Calculated properties

At the DFT-r2SCAN level, rhombohedral intermetallic YCu₄ZnGa₂ (R3̄m, no. 166) shows a volume of 15.2 Å3/atom.
According to DFT-r2SCAN, orthorhombic intermetallic MgPt₂In (Pmm2, no. 25) has a volume of 16.7 Å3/atom.
According to DFT-r2SCAN, hexagonal intermetallic AgAu₅ (P6̄2m, no. 189) has a volume of 17.5 Å3/atom.
At the DFT-r2SCAN level, tetragonal Sr₂Rh₃As₄ (strontium rhodium arsenide) (P4mm, no. 99) shows a volume of 20.3 Å3/atom.
According to DFT-r2SCAN, double perovskite Ca₂MgWO₆ has a volume of 11.6 Å3/atom. As measured, Ca2MgWO6 (P21/c) has a volume of 11.60 Å³/atom (293 K, diffraction).
According to DFT-r2SCAN, tetragonal intermetallic Ta₃W₂Rh (P4/mmm, no. 123) has a volume of 16.6 Å3/atom.
At the r²SCAN+rVV10 level, triclinic C₃H₁₀Cl₅Hg₂N (P1̄, no. 2) shows a volume of 14.5 Å3/atom.
At the DFT-r2SCAN level, Co6InAs4 (P-6m2) shows a volume of 13.2 Å3/atom.